Simulation summary

DFT-PBEsol predicts that Pb$_2$HgSnTeSe$_3$ [Pm, #6] (under 3 GPa pressure) has a volume of 26 Å³ per atom.

DFT-PBEsol predicts that Mg$_2$SnS$_4$ [I$\bar{4}$2m, #121] (under biaxial strain of +1.2% in the (100) plane) has a volume of 25 Å³ per atom.

DFT (r2SCAN) gives CaAu$_2$SiSe$_4$ [I222, #23] a volume of 27 Å³ per atom.

EAM (force field) predicts that ZrFeCo4 [F-43m] (-1.2% biaxial strain in the (001) plane) has a volume of 12 Å³ per atom.

As measured, C5H10N2O5 (C2/c) at ambient pressure has a volume of 8.90 Å³/atom (150 K, diffraction). rVV10 predicts that C$_5$H$_{10}$N$_2$O$_5$ [C2/c, #15] (under 1.5 GPa pressure) has a volume of 8 Å³ per atom.

DFT (r2SCAN) predicts that In2GaBN4 [Amm2] has a volume of 12 Å³ per atom.

MACE-MPA-0 (machine-learned potential) predicts that Ta2Ge3 [C2/m] has a volume of 17 Å³ per atom.

In the lab, unstrained HfSiO4 (I41/amd) shows a volume of 10.73 Å³/atom (diffraction). SCAN+rVV10 predicts that HfSiO4 [F-43m] (-1.2% uniaxial strain along [110]) has a volume of 23 Å³ per atom.

MACE-MPA-0 (machine-learned potential) gives Ta3Nb4 [I4/mmm] a volume of 18 Å³ per atom.

Measurements on ScNi2 (Fd-3m) find a volume of 13.72 Å³/atom (diffraction). DFT-PBEsol predicts that ScNi$_2$ [Fd$\bar{3}$m, #227] has a volume of 13 Å³ per atom.

DFT-PBEsol predicts that Mg$_2$Sn$_2$PAs$_3$ [Amm2, #38] has a volume of 27 Å³ per atom.

hybrid DFT (HSE06) gives FrCsMnF$_5$ [Pmmm, #47] a volume of 23 Å³ per atom.

DFT-PBEsol predicts that CrIr$_4$ [I4/m, #87] has a volume of 14 Å³ per atom.

BEEF-vdW predicts that BeCu$_2$SiSe$_4$ [Fmm2, #42] has a volume of 21 Å³ per atom.

PET-OMat-S (machine-learned potential) gives LuCo$_2$In [Pmma, #51] a volume of 17 Å³ per atom.

DFT (r2SCAN) gives ScInSi$_2$O$_7$ [Imma, #74] a volume of 9 Å³ per atom.